DFT results

At the PET-OMat-S (machine-learned potential) level, CdS₂Zn (space group I4̄2d) shows a cell volume per atom of 23.0 A^3/atom. At the r2SCAN+D4 level, 3R-indium(II) selenide (-1% biaxial strain in the (0001) plane) shows an E(ε) − E(0) of 1.682 meV per atom and a mean in-plane stress σ_∥ (positive = tensile) of -0.872 GPa. According to r²SCAN, Al₄PtRu₃ (space group Pmmm) has a calculated VBM–CBM gap of 0.00 eV. According to r2SCAN+SOC, C₂SV₄Zn (space group P6̄m2) has a cell volume per atom of 11.5 A^3/atom. At the HSE level, Bi₄O₄STe (space group Cmmm) shows a ΔH_f of -0.83 eV per atom. At the GGA-PBEsol level, Ba2AuP (space group Fm-3m) shows a K_0 of 44 GPa. At the GGA-PBEsol level, BaBiO₆P (space group P312) shows a cell volume per atom of 14.5 A^3/atom. According to SCAN+rVV10, Ba₃STe₂ (space group I4/mmm) has an orientationally averaged effective hole mass (harmonic average) of 0.419 m_e. At the MACE-MPA-0 (machine-learned potential) level, AlCu₃Ga₂O₆ (space group C2/m) shows a cell volume per atom of 11.1 A^3/atom. According to GGA-PBEsol, AuMg₃Zn₂ (space group Amm2) has a ΔH_f of -0.24 eV per atom. According to rVV10, hafnium disilicide (HfSi₂) (space group P6₂22) has a cell volume per atom of 16.5 A^3/atom. In experiments on HfSi2 (Cmcm), the volume is 16.23 Å³/atom (diffraction). According to r²SCAN, Cr₃N (space group P6₃22) (-1.5% biaxial strain in the (0001) plane) has an ε_⊥ (normal to the (0001) plane) of 1.394 %.